Calculated properties

La5CS4, (110) film, ~13 Å thick ({210} of the parent cubic lattice), outermost La replaced by Ce
functional: GGA-PBEsol
net spin moment: 0.1 μB/atom

monoclinic FeB2O4 in C2/c, neutral point defect B_Fe, calculated in a cell of 28 atoms
functional: optPBE-vdW
remark: not the ground state
M_tot per cell: 11 Bohr magnetons
maximum site-projected spin moment: 3.602 Bohr magnetons

rhombohedral ordered Mg0.2Cd0.8S0.6Se0.4 in R3m, (11-20) surface plane, 4.2 Å thick film
functional: GGA-PBEsol
ionization energy: 6.0 eV

hexagonal Ba4CaInAl5 in P-6m2, neutral point defect V_Ba (14-fold site), calculated in a cell of 44 atoms
functional: GGA-PBEsol
DOS within ~0.4 eV of EF: 0.659 states/eV per atom

orthorhombic Na2PdS2 in Cmc21, point defect Se_S (5-fold site), sublattice concentration 1/20
functional: HSE
cell parameter a: 3.552 angstrom
lattice parameter b: 10.40 angstrom
lattice parameter c: 10.94 angstrom
mean dopant-site bond length (CN = 2): 2.456 angstrom
ΔV/V (per-atom volumes): 0.610 %

monoclinic Ag2Zn8Ga in C2/m, (100) surface plane, 13.4 Å thick film
functional: N12
theoretical bandgap energy: 0.0 eV

tetragonal BaPd2InGe in P4/nmm, (100) surface plane, 6.7 Å thick film
functional: r2SCAN+D3(BJ)-ATM
DOS within ~0.2 eV of EF: 0.535 states/eV per atom

orthorhombic ordered Mg0.5Hg0.5S in Pmc21, (010) surface plane, 7.0 Å thick film
functional: HSE
ionization energy: 6.8 eV

triclinic Ca2NiTe4O10Cl2 in P-1, point defect Sb_Te (4-fold site), sublattice concentration 1/8
functional: DD-RSH-CAM
remark: doubtful
theoretical largest spacing between adjacent energy levels near the Fermi level: 2.463 eV

tetragonal ordered Ga0.8Al0.2Sb in I-4m2
functional: PET-OMAD-S (machine-learned potential)
single-crystal elastic constant C44: 35.61 GPa
polycrystalline Poisson's ratio ν (Hill average): 0.265
estimated Vickers hardness (empirical correlation): 4.058 GPa
aggregate compressional wave velocity VP: 3.983 km/s
shear sound speed (polycrystalline): 2.251 km/s
Debye temperature from elastic wave velocities: 243.6 K

triclinic TaMo3Se6Te2 in P1
functional: optB88-vdW
DOS within ~0.4 eV of EF: 0.388 states/eV per atom

orthorhombic ordered Cd0.25Hg0.25Zn0.5Te in Pmm2, point defect Mg_Zn, sublattice concentration 1/8
functional: GGA-PBEsol
theoretical largest spacing between adjacent energy levels near the Fermi level: 0.508 eV
theoretical E_LUMO − E_HOMO: 0.508 eV

rhombohedral Y8GaGe3Te4 in R-3m
functional: r2SCAN+SOC
DOS within ~0.4 eV of EF: 0.392 states/eV per atom

orthorhombic NbCoP in Pnma, (010) surface plane, 3.6 Å thick film
functional: HSE
remark: doubtful: it includes the strain energy of another functional's geometry
γ_surf: 2.6 J/m^2

monoclinic ordered BiSbS1.5Te1.5 in Pm, sheet, 1 ML
functional: HSE06+D3(BJ)
electron affinity χ: 4.5 eV

monoclinic AgZnGaS3 in Cm
functional: GGA-PBEsol
remark: without LO-TO splitting
highest-frequency Γ mode without LO–TO splitting: 380 cm^-1

BaMgZnGa2 in I-4m2, (100) surface, 9.1 Å film
functional: r²SCAN
γ_surf: 0.9 J/m^2

tetragonal Ti3VC2N2 in P4/mmm, point defect Nb_V, sublattice concentration 1/4
functional: r2SCAN+SOC
DOS within ~0.4 eV of EF: 0.405 states/eV per atom

tetragonal Ag12Ga3Sn in P4/mmm, neutral point defect V_Ag (site 2 of 5), calculated in a cell of 32 atoms
functional: r2SCAN+SOC
remark: doubtful
DOS within ~0.4 eV of EF: 0.352 states/eV per atom

orthorhombic SrIrIn2Ga2 in Pmma, neutral point defect Ir_i, calculated in a cell of 24 atoms
functional: SOGGA
DOS within ~0.4 eV of EF: 0.222 states/eV per atom

trigonal Pt2In3 in P-3m1, point defect Ag_Pt, with 8.33% silver
functional: r²SCAN
DOS within ~0.4 eV of EF: 0.240 states/eV per atom

KNa2GaH6 in Fm-3m
functional: PET-OMAD-S (machine-learned potential)
formation energy from the elements: 0.0 eV/atom

monoclinic AgBS2 in P21
functional: GGA-PBEsol
remark: without LO-TO splitting
highest-frequency Γ mode without LO–TO splitting: 886 cm^-1

Li2O in Fm-3m
functional: AFQMC
crystal binding energy relative to isolated atoms: 4.035 eV/atom
experiment: cohesive energy 3.99 eV per atom (atomization enthalpy at 298 K, from measured heats, thermochemical cycle)

Rb2NaCrF6 in Fm-3m, (110) surface, 8.9 Å film
functional: r²SCAN
γ_surf: 0.5 J/m^2

tetragonal NdScGe in I4/mmm, (001) surface plane, 7.9 Å thick film
functional: WC
net spin moment: 1.3 μB/atom

YMnC2 in P63/mmc
functional: GGA-PBEsol
DOS within ~0.4 eV of EF: 0.532 states/eV per atom
spin polarization near the Fermi level: 12.46 %
maximum site-projected spin moment: 1.643 Bohr magnetons

orthorhombic ordered MoS1.5Se0.5 in Pmc21, sheet, 4-layer-thick film
functional: HSE06+D3
theoretical bandgap energy: 0.9 eV
experiment: MoS1.5Se0.5 (alloy, P63/mmc): optical gap 1.79 eV (1 layer, photoluminescence)

Ti3Ru4Al, (100) film, parent-cubic {110} orientation, with a thickness of about 9 Å
functional: v2-sregTM
vacuum work function: 4.7 eV

trigonal TlMnAlF6 in P312, neutral point defect Tl_i, calculated in a cell of 27 atoms
functional: r²SCAN
remark: doubtful
M_tot per cell: 14 Bohr magnetons

triclinic ZnCrPO5 in P-1
functional: r²SCAN
cell parameter a: 5.366 angstrom
lattice parameter b: 5.366 angstrom
lattice parameter c: 7.107 angstrom

orthorhombic Fe5Co6Si in Immm
functional: PET-OMat-S (machine-learned potential)
remark: without LO-TO splitting
highest-frequency Γ mode without LO–TO splitting: 314 cm^-1